We ran PET-OMAD-S (machine-learned potential) on the cadmium scandium sulfide CdScS2 (R-3m, #166) and found that its lowest optical phonon at the zone centre (negative if imaginary) is 72.81 cm⁻¹. When FeGe (P213) is measured, the volume is 12.89 Å³/atom (diffraction). When hexagonal FeGe is calculated with MACE-MPA-0 (machine-learned potential), the volume is 14.2 Å³ per atom. When the La-Zn-Sn compound La3Zn2Sn (P4/mmm, #123) is calculated with PBEsol (remark: without LO-TO splitting), the highest zone-center phonon frequency is 135 cm⁻¹. When GaAlS3 (Cc) is calculated with r²SCAN, the lowest optical phonon at the zone centre (negative if imaginary) is 83.29 cm⁻¹, the mean electronic relative permittivity is 4.947 and the long-wavelength refractive index (mean over directions) is 2.224. When the lead mercury zinc telluride PbHg2ZnTe4 (R3m, #160) is calculated with PET-OMAD-S (machine-learned potential), the volume is 35.4 Å³ per atom. We ran MACE-MPA-0 (machine-learned potential) on Ba2TiSnSe6 (Fm-3m) and found that its formation energy is -1.12 eV per atom. When the Ir-Ag-Cu compound IrAgCu2 (P2/m, #10) is calculated with LDA, the density of states within about 0.2 eV of the Fermi level is 0.671 states/eV per atom and the mean Fermi velocity is 4.057 10⁵ m/s. We ran HSE06 on the cesium copper carbide CsCuC2 (P4_2/mmc, #131) (-0.75% uniaxial strain along [110]) and found that its theoretical band gap is 2.86 eV.